We ran r2SCAN on YPd2Al3 [P6/mmm, #191] (under biaxial strain of +3% in the (10-10) plane) and found that its unit-cell edge length c is 4.330 angstrom, its theoretical density is 5.835 g/cm3, its average distance from each atom to its closest neighbor is 2.716 angstrom, its min. Al–1NN distance is 2.646 angstrom, its longest center-to-vertex distance in the Al coordination polyhedron is 2.761 angstrom and its out-of-plane strain ε⊥ for the (10-10) orientation is -1.920 %. We ran r2SCAN on hexagonal Ni3Sn (under biaxial strain of +1.6% in the (10-10) plane) and found that its unit-cell edge length c is 4.275 angstrom, its theoretical density is 9.584 g/cm3, its average distance from each atom to its closest neighbor is 2.528 angstrom, its min. Sn–1NN distance is 2.607 angstrom, its longest center-to-vertex distance in the Sn coordination polyhedron is 2.665 angstrom and its out-of-plane strain ε⊥ for the (10-10) orientation is -1.287 %. Experiment gives unstrained Ni3Sn (DO19, P63/mmc) a = 5.29, c = 4.24 Å. When GeZr2S3Se3 [P3m1, #156] (under biaxial strain of +1.5% in the (10-10) plane) is calculated with r²SCAN+rVV10, the unit-cell edge length c is 18.24 angstrom, the theoretical density is 4.575 g/cm3, the average distance from each atom to its closest neighbor is 2.558 angstrom, the min. Se–1NN distance is 2.555 angstrom, the longest center-to-vertex distance in the Se coordination polyhedron is 2.690 angstrom and the out-of-plane strain ε⊥ for the (10-10) orientation is -0.528 %. We ran r2SCAN on aluminium phosphide [P42/mnm, #136] (under biaxial strain of +0.5% in the (100) plane) and found that its unit-cell edge length c is 3.913 angstrom, its theoretical density is 2.236 g/cm3, its average distance from each atom to its closest neighbor is 2.358 angstrom, its min. Al–1NN distance is 2.358 angstrom, its longest center-to-vertex distance in the Al coordination polyhedron is 2.390 angstrom and its out-of-plane strain ε⊥ for the (100) orientation is -0.547 %. Experiment gives unstrained AlP (cubic, F-43m) a density of 2.4 g/cm³ (300 K). When LiHf2Ti [P4/mmm] is calculated with r2SCAN (remark: doubtful), the unit-cell edge length c is 8.396 angstrom. We ran r2SCAN on 4H-silicon carbide [P63mc, #186] (under biaxial strain of +1.5% in the (10-10) plane) and found that its unit-cell edge length c is 10.22 angstrom, its theoretical density is 3.143 g/cm3, its average distance from each atom to its closest neighbor is 1.889 angstrom, its min. Si–1NN distance is 1.888 angstrom, its longest center-to-vertex distance in the Si coordination polyhedron is 1.919 angstrom and its out-of-plane strain ε⊥ for the (10-10) orientation is -0.427 %. In the lab, unstrained SiC (4H, P63mc) shows a = 3.073, c = 10.115 Å and a density of 3.21 g/cm³. We ran PBEsol on Au2Pd [I4/mmm, #139] (remark: doubtful) and found that its unit-cell edge length c is 8.592 angstrom. When Ruddlesden-Popper Ba2ZrO4 [I4/mmm, #139] (uniaxially strained by +2% along [100]) is calculated with r2SCAN, the unit-cell edge length c is 13.39 angstrom, the theoretical density is 5.952 g/cm3, the average distance from each atom to its closest neighbor is 2.254 angstrom, the longest center-to-vertex distance in the Ba coordination polyhedron is 2.996 angstrom and the mean ε_trans is -0.444 %. Experimentally, unstrained Ba2ZrO4 (I4/mmm) has a = 4.205, c = 13.587 Å (diffraction). When AlB2-type magnesium diboride [P6/mmm, #191] (uniaxially strained by +3% along [11-20]) is calculated with r2SCAN, the unit-cell edge length c is 3.506 angstrom, the theoretical density is 2.599 g/cm3, the average distance from each atom to its closest neighbor is 2.008 angstrom, the min. Mg–1NN distance is 2.488 angstrom, the longest center-to-vertex distance in the Mg coordination polyhedron is 2.519 angstrom and the mean ε_trans is -0.279 %. Measurements on unstrained MgB2 (P6/mmm) find a = 3.085, c = 3.523 Å (diffraction) and a density of 2.57 g/cm³. When InCu3O2 [R-3m] (at 15 GPa) is calculated with PBEsol (remark: doubtful), the unit-cell edge length c is 9.585 angstrom, the min. O–1NN distance is 1.816 angstrom and the longest center-to-vertex distance in the O coordination polyhedron is 1.816 angstrom. We ran r2SCAN on scheelite strontium tungstate [I41/a, #88] (uniaxially strained by +1.6% along [110]) and found that its unit-cell edge length c is 11.88 angstrom, its theoretical density is 6.289 g/cm3, its average distance from each atom to its closest neighbor is 1.917 angstrom, its min. Sr–1NN distance is 2.572 angstrom, its longest center-to-vertex distance in the Sr coordination polyhedron is 2.661 angstrom and its mean ε_trans is -0.467 %. As measured, unstrained SrWO4 (scheelite, I41/a) has a density of 6.35 g/cm³ (calculated from X-ray cell). As measured, unstrained SrWO4 (tetragonal, I41/a) has a = 5.4, c = 11.9 Å. We ran r2SCAN on tetragonal PTO (under biaxial strain of +4.5% in the (110) plane) (remark: doubtful: two programs disagree under PBEsol) and found that its unit-cell edge length c is 4.552 angstrom. Experimentally, unstrained PbTiO3 (P4mm) has a = 3.904, c = 4.157 Å (295 K, experimental ambient value quoted from Joseph et al.). When chalcopyrite zinc silicon phosphide (under biaxial strain of +2% in the (100) plane) is calculated with r2SCAN, the unit-cell edge length c is 10.66 angstrom, the theoretical density is 3.345 g/cm3, the average distance from each atom to its closest neighbor is 2.295 angstrom, the min. Si–1NN distance is 2.266 angstrom, the longest center-to-vertex distance in the Si coordination polyhedron is 2.272 angstrom and the out-of-plane strain ε⊥ for the (100) orientation is -1.744 %. In experiments on unstrained ZnSiP2 (I-42d), the density is 3.35 g/cm³ (298 K, pycnometry). In experiments on unstrained ZnSiP2 (chalcopyrite, I-42d), a = 5.4, c = 10.441 Å (298 K). When K2Na2OSe [P4mm] (+0.8% biaxial strain in the (100) plane) is calculated with r2SCAN, the unit-cell edge length c is 7.134 angstrom, the theoretical density is 2.677 g/cm3, the average distance from each atom to its closest neighbor is 2.714 angstrom, the min. Na–1NN distance is 2.489 angstrom and the longest center-to-vertex distance in the Na coordination polyhedron is 2.512 angstrom. When Ta2NbRu [P4/mmm, #123] (under biaxial strain of -1.5% in the (100) plane) is calculated with r2SCAN, the unit-cell edge length c is 3.161 angstrom, the theoretical density is 14.06 g/cm3, the average distance from each atom to its closest neighbor is 2.744 angstrom, the min. Ru–1NN distance is 2.744 angstrom, the longest center-to-vertex distance in the Ru coordination polyhedron is 2.802 angstrom and the out-of-plane strain ε⊥ for the (100) orientation is 1.577 %. We ran PBEsol on DyTi2Co2 [I4/mmm] (-1.5% uniaxial strain along [100]) (remark: doubtful) and found that its unit-cell edge length c is 9.808 angstrom, its min. Co–1NN distance is 2.259 angstrom, its longest center-to-vertex distance in the Co coordination polyhedron is 2.424 angstrom and its mean ε_trans is 0.510 %. When LiNbO2 [P63/mmc] (+2% biaxial strain in the (10-10) plane) is calculated with r2SCAN, the unit-cell edge length c is 10.64 angstrom, the theoretical density is 5.563 g/cm3, the average distance from each atom to its closest neighbor is 2.118 angstrom, the min. Li–1NN distance is 2.115 angstrom, the longest center-to-vertex distance in the Li coordination polyhedron is 2.170 angstrom and the out-of-plane strain ε⊥ for the (10-10) orientation is -0.694 %. When unstrained LiNbO2 (hexagonal, P63/mmc) is measured, a = 2.906, c = 10.447 Å (X-ray powder diffraction). We ran r2SCAN on Cs2K2Cu3Ag [Pmm2] (remark: doubtful: two programs disagree under PBEsol) and found that its unit-cell edge length c is 12.54 angstrom. We ran r2SCAN on CaMnRhP2 [I-4m2, #119] (uniaxially strained by -0.5% along [100]) and found that its unit-cell edge length c is 9.888 angstrom, its theoretical density is 5.605 g/cm3, its average distance from each atom to its closest neighbor is 2.439 angstrom, its min. Mn–1NN distance is 2.276 angstrom, its longest center-to-vertex distance in the Mn coordination polyhedron is 2.285 angstrom and its mean ε_trans is 0.169 %. We ran HSE06 on NiZrO3 [R-3, #148] (under biaxial strain of +0.5% in the (10-10) plane) and found that its unit-cell edge length c is 14.02 angstrom, its theoretical density is 5.742 g/cm3, its average distance from each atom to its closest neighbor is 2.037 angstrom, its min. O–1NN distance is 2.019 angstrom, its longest center-to-vertex distance in the O coordination polyhedron is 2.201 angstrom and its out-of-plane strain ε⊥ for the (10-10) orientation is -0.445 %. When Ti3Pt4 [I4/mmm] (-1.6% uniaxial strain along [100]) is calculated with r2SCAN, the unit-cell edge length c is 19.96 angstrom, the theoretical density is 13.81 g/cm3, the average distance from each atom to its closest neighbor is 2.633 angstrom, the min. Ti–1NN distance is 2.575 angstrom, the longest center-to-vertex distance in the Ti coordination polyhedron is 3.382 angstrom and the mean ε_trans is 0.674 %. We ran r²SCAN+D3(BJ) on gray As [R-3m] (-3% uniaxial strain along [11-20]) (remark: doubtful) and found that its unit-cell edge length c is 10.97 angstrom, its longest center-to-vertex distance in the As coordination polyhedron is 2.527 angstrom and its mean ε_trans is 2.044 %. Experiment gives unstrained As (R-3m) a = 3.761, c = 10.541 Å (x-ray analysis). When CsLaTe2 [R3m, #160] (uniaxially strained by +2.4% along [11-20]) is calculated with HSE06, the unit-cell edge length c is 26.91 angstrom, the theoretical density is 4.944 g/cm3, the average distance from each atom to its closest neighbor is 3.394 angstrom, the min. Cs–1NN distance is 3.834 angstrom, the longest center-to-vertex distance in the Cs coordination polyhedron is 3.929 angstrom and the mean ε_trans is -0.654 %. We ran r²SCAN+D3(BJ) on LiH2N [P-421m, #113] (remark: doubtful: two programs disagree under rev-vdW-DF2) and found that its unit-cell edge length c is 4.519 angstrom. We ran HSE06 on InMnGaF6 [P312, #149] (under biaxial strain of -1.5% in the (0001) plane) (remark: doubtful: two programs disagree under PBEsol) and found that its unit-cell edge length c is 6.071 angstrom, its average distance from each atom to its closest neighbor is 2.027 angstrom, its min. F–1NN distance is 1.901 angstrom and its out-of-plane strain ε⊥ for the (0001) orientation is 1.734 %. We ran r2SCAN on anticotunnite lithium sulphide (under biaxial strain of -0.5% in the (100) plane) (remark: doubtful: two programs disagree under PBEsol) and found that its unit-cell edge length c is 7.187 angstrom and its average distance from each atom to its closest neighbor is 2.416 angstrom. When B2NP [R3m, #160] (under biaxial strain of +1.5% in the (10-10) plane) is calculated with HSE06, the unit-cell edge length c is 14.60 angstrom, the theoretical density is 3.110 g/cm3, the average distance from each atom to its closest neighbor is 1.686 angstrom, the min. B–1NN distance is 1.589 angstrom, the longest center-to-vertex distance in the B coordination polyhedron is 1.990 angstrom and the out-of-plane strain ε⊥ for the (10-10) orientation is -0.507 %. When PdIn2 [I4/mcm, #140] (under biaxial strain of -1.6% in the (100) plane) is calculated with r2SCAN, the unit-cell edge length c is 5.611 angstrom, the theoretical density is 9.193 g/cm3, the average distance from each atom to its closest neighbor is 2.816 angstrom, the min. In–1NN distance is 2.821 angstrom, the longest center-to-vertex distance in the In coordination polyhedron is 3.590 angstrom and the out-of-plane strain ε⊥ for the (100) orientation is 1.942 %. We ran r2SCAN on BaRhSiO6 [P312, #149] (remark: doubtful) and found that its unit-cell edge length c is 5.802 angstrom. We ran r2SCAN on anatase (titania) (under biaxial strain of -1% in the (100) plane) and found that its unit-cell edge length c is 9.495 angstrom, its theoretical density is 3.905 g/cm3, its average distance from each atom to its closest neighbor is 1.927 angstrom, its min. Ti–1NN distance is 1.918 angstrom, its longest center-to-vertex distance in the Ti coordination polyhedron is 1.998 angstrom and its out-of-plane strain ε⊥ for the (100) orientation is 0.804 %. As measured, unstrained TiO2 (anatase, I41/amd) has a = 3.8, c = 9.5 Å and a density of 3.9 g/cm³ (specific gravity). When chalcopyrite silver aluminium selenide (uniaxially strained by +2% along [100]) is calculated with r2SCAN, the unit-cell edge length c is 10.82 angstrom, the theoretical density is 4.921 g/cm3, the average distance from each atom to its closest neighbor is 2.466 angstrom, the min. Ag–1NN distance is 2.671 angstrom, the longest center-to-vertex distance in the Ag coordination polyhedron is 2.675 angstrom and the mean ε_trans is -0.820 %. In experiments on unstrained AgAlSe2 (chalcopyrite, I-42d), a = 5.968, c = 10.77 Å (298 K) and the density is 5.07 g/cm³ (X-ray). We ran r²SCAN+D3(BJ) on HfW3S6Te2 [P3m1, #156] (remark: doubtful: two programs disagree under rVV10) and found that its unit-cell edge length c is 25.50 angstrom.